Formula & Symmetry & Case & Method & Result & experiment \\
\hline
C2Ta3 & P-3m1 & - & r2SCAN & D_calc 14.71 g/cm³; average nearest-neighbor distance ⟨d_NN⟩ 2.178 Å; lattice constant a 3.127 Å; c-axis lattice parameter 7.558 Å; first-shell ⟨d⟩ at the Ta site 2.199 Å & - \\
HTi2 & C2/m & - & r2SCAN & D_calc 4.512 g/cm³; average nearest-neighbor distance ⟨d_NN⟩ 2.092 Å; lattice constant a 5.069 Å; unit cell dimension b 2.926 Å; c-axis lattice parameter 5.088 Å; interaxial angle β in the conventional cell 109.4 degrees & - \\
CuIrW2 & I4/mmm & - & r2SCAN & D_calc 18.01 g/cm³; average nearest-neighbor distance ⟨d_NN⟩ 2.650 Å; lattice constant a 3.748 Å; c-axis lattice parameter 8.183 Å; mean Cu-site bond distance (CN = 12) 2.733 Å & - \\
CuNi & Pmma & - & r2SCAN & D_calc 9.319 g/cm³; average nearest-neighbor distance ⟨d_NN⟩ 2.461 Å; lattice constant a 4.084 Å; unit cell dimension b 2.466 Å; c-axis lattice parameter 4.326 Å; mean Ni-site bond distance (CN = 12) 2.487 Å & - \\
NaCdGaTe3 & Cm & - & PBEsol & D_calc 4.746 g/cm³; average nearest-neighbor distance ⟨d_NN⟩ 2.702 Å; lattice constant a 15.24 Å; unit cell dimension b 4.417 Å; c-axis lattice parameter 6.806 Å; interaxial angle β in the conventional cell 116.1 degrees & - \\
Al5P2AsSb2 & I-4m2 & - & r2SCAN & D_calc 3.521 g/cm³; average nearest-neighbor distance ⟨d_NN⟩ 2.487 Å; lattice constant a 4.099 Å; c-axis lattice parameter 28.93 Å; mean Al-site bond distance (CN = 4) 2.512 Å & - \\
CsS2Y & R-3m & - & r2SCAN & D_calc 4.066 g/cm³; average nearest-neighbor distance ⟨d_NN⟩ 2.955 Å; lattice constant a 4.089 Å; c-axis lattice parameter 24.19 Å; mean Cs-site bond distance (CN = 6) 3.489 Å & - \\
CdMgSe2 & Pmc21 & - & HSE06 & D_calc 4.423 g/cm³; average nearest-neighbor distance ⟨d_NN⟩ 2.598 Å; lattice constant a 4.291 Å; unit cell dimension b 7.406 Å; c-axis lattice parameter 6.963 Å; mean Mg-site bond distance (CN = 4) 2.580 Å & - \\
Au2CaInS4 & I-42m & - & r2SCAN & D_calc 6.436 g/cm³; average nearest-neighbor distance ⟨d_NN⟩ 2.548 Å; lattice constant a 6.936 Å; c-axis lattice parameter 7.263 Å; mean Au-site bond distance (CN = 4) 2.515 Å & - \\
Ta2Nb4C3 & P-3m1 & - & r2SCAN & D_calc 10.13 g/cm³; average nearest-neighbor distance ⟨d_NN⟩ 2.193 Å; lattice constant a 3.126 Å; c-axis lattice parameter 14.91 Å; mean Ta-site bond distance (CN = 3) 2.187 Å & - \\
NbRu2Ti & Fm-3m & - & PBEsol & D_calc 9.604 g/cm³; average nearest-neighbor distance ⟨d_NN⟩ 2.680 Å; lattice constant a 6.190 Å; mean Ti-site bond distance (CN = 8) 2.680 Å & - \\
CoNa3O6Ti2 & C2/m & - & r2SCAN & D_calc 4.234 g/cm³; average nearest-neighbor distance ⟨d_NN⟩ 2.078 Å; lattice constant a 5.198 Å; unit cell dimension b 8.983 Å; c-axis lattice parameter 5.645 Å; interaxial angle β in the conventional cell 108.0 degrees & - \\
Ni5Sn & C2/m & - & r2SCAN & D_calc 9.634 g/cm³; average nearest-neighbor distance ⟨d_NN⟩ 2.508 Å; lattice constant a 4.418 Å; unit cell dimension b 7.746 Å; c-axis lattice parameter 4.379 Å; interaxial angle β in the conventional cell 108.5 degrees & - \\
AlNb3SnW3 & R3 & - & r2SCAN & D_calc 11.95 g/cm³; average nearest-neighbor distance ⟨d_NN⟩ 2.608 Å; lattice constant a 7.265 Å; c-axis lattice parameter 8.900 Å; first-shell ⟨d⟩ at the W site 2.524 Å & - \\
Ge2Mn2Pr & I4/mmm & - & PBEsol & D_calc 7.892 g/cm³; average nearest-neighbor distance ⟨d_NN⟩ 2.535 Å & - \\
Ir2NbNi4Ta5 & I4/mmm & - & r2SCAN & D_calc 15.21 g/cm³; average nearest-neighbor distance ⟨d_NN⟩ 2.709 Å; lattice constant a 3.972 Å; c-axis lattice parameter 22.38 Å; average distance from Nb to its 12 nearest neighbors 2.733 Å; average distance from Ta to its 12 nearest neighbors 2.756 Å & - \\
InGaBAlSb4 & Pm & - & r2SCAN & D_calc 5.321 g/cm³; average nearest-neighbor distance ⟨d_NN⟩ 2.509 Å; lattice constant a 7.404 Å; unit cell dimension b 4.248 Å; c-axis lattice parameter 7.482 Å; interaxial angle β in the conventional cell 109.9 degrees & - \\
NOZr3 & R32 & - & r2SCAN & D_calc 6.993 g/cm³; average nearest-neighbor distance ⟨d_NN⟩ 2.267 Å; lattice constant a 5.638 Å; c-axis lattice parameter 15.71 Å; mean O-site bond distance (CN = 6) 2.304 Å & - \\
Cs4SiGeS6 & Cm & - & r2SCAN & D_calc 3.331 g/cm³; average nearest-neighbor distance ⟨d_NN⟩ 2.598 Å; lattice constant a 13.87 Å; unit cell dimension b 7.231 Å; c-axis lattice parameter 10.05 Å; interaxial angle β in the conventional cell 125.3 degrees & - \\
Ba2O9SrZr3 & P63/mmc & - & HSE06 & D_calc 5.701 g/cm³; average nearest-neighbor distance ⟨d_NN⟩ 2.216 Å; lattice constant a 5.969 Å; c-axis lattice parameter 14.72 Å; average distance from Ba to its 9 nearest neighbors 2.927 Å; average distance from Sr to its 9 nearest neighbors 2.965 Å & - \\
Mg2Sc & Cmcm & - & r2SCAN & D_calc 2.257 g/cm³; average nearest-neighbor distance ⟨d_NN⟩ 3.035 Å; lattice constant a 4.745 Å; unit cell dimension b 12.09 Å; c-axis lattice parameter 4.798 Å; mean Mg-site bond distance (CN = 8) 3.115 Å & - \\
Sr2Y & R-3m & - & r2SCAN & D_calc 3.182 g/cm³; average nearest-neighbor distance ⟨d_NN⟩ 3.938 Å; lattice constant a 3.975 Å; c-axis lattice parameter 30.22 Å; mean Y-site bond distance (CN = 12) 3.957 Å & - \\
Cr2NiPt5 & I4/mmm & - & r2SCAN & D_calc 16.54 g/cm³; average nearest-neighbor distance ⟨d_NN⟩ 2.716 Å; lattice constant a 5.477 Å; c-axis lattice parameter 7.618 Å; average distance from Pt to its 12 nearest neighbors 2.724 Å; average distance from Ni to its 12 nearest neighbors 2.724 Å & - \\
Al6As5N & P31m & - & r2SCAN & D_calc 3.783 g/cm³; average nearest-neighbor distance ⟨d_NN⟩ 2.224 Å; lattice constant a 6.660 Å; c-axis lattice parameter 6.291 Å; average distance from N to its 4 nearest neighbors 1.961 Å; average distance from As to its 4 nearest neighbors 2.453 Å & - \\
BeNaSb & P63/mmc & - & r2SCAN & D_calc 3.674 g/cm³; average nearest-neighbor distance ⟨d_NN⟩ 2.714 Å; lattice constant a 4.159 Å; c-axis lattice parameter 9.277 Å; mean Sb-site bond distance (CN = 3) 2.401 Å & density 3.71 g/cm³ (Ni2In type, directly measured density), a = 4.144, c = 9.32 Å (single crystal, powder and single-crystal diffraction) \\
Sc3Ru2Pt & Cmmm & - & r2SCAN & D_calc 8.859 g/cm³; average nearest-neighbor distance ⟨d_NN⟩ 2.755 Å; lattice constant a 4.536 Å; unit cell dimension b 13.52 Å; c-axis lattice parameter 3.254 Å; mean Pt-site bond distance (CN = 8) 2.810 Å & - \\
N3Ti4 & I4/mmm & - & r2SCAN & D_calc 5.152 g/cm³; average nearest-neighbor distance ⟨d_NN⟩ 2.060 Å; lattice constant a 4.208 Å; c-axis lattice parameter 8.498 Å; first-shell ⟨d⟩ at the Ti site 2.099 Å & - \\
Nb3Mo3Ge2Si & P-62m & - & r2SCAN & D_calc 8.669 g/cm³; average nearest-neighbor distance ⟨d_NN⟩ 2.582 Å; lattice constant a 7.001 Å; c-axis lattice parameter 3.339 Å; mean Nb-site bond distance (CN = 13) 2.928 Å & - \\
Heusler Co2GeTi & - & +2% isotropic strain within the (110) plane & r2SCAN & D_calc 7.893 g/cm³; average nearest-neighbor distance ⟨d_NN⟩ 2.506 Å; shortest Ge–X distance (X in the first shell) 2.504 Å; largest Ge–ligand distance in the first coordination shell 2.566 Å; strain along the (110) plane normal -1.373 % & - \\
Lu2SbTe & R3m & - & r2SCAN & D_calc 8.856 g/cm³; average nearest-neighbor distance ⟨d_NN⟩ 2.995 Å; lattice constant a 4.196 Å; c-axis lattice parameter 22.11 Å; mean Lu-site bond distance (CN = 6) 3.046 Å & - \\
C2MoTa & P-6 & - & r2SCAN & D_calc 10.85 g/cm³; average nearest-neighbor distance ⟨d_NN⟩ 2.109 Å; lattice constant a 5.241 Å; c-axis lattice parameter 5.809 Å; mean Mo-site bond distance (CN = 6) 2.156 Å & - \\
TiRuAl2 & P-6m2 & - & r2SCAN & D_calc 5.554 g/cm³; average nearest-neighbor distance ⟨d_NN⟩ 2.620 Å; lattice constant a 2.880 Å; c-axis lattice parameter 8.446 Å; mean Ru-site bond distance (CN = 12) 2.715 Å & - \\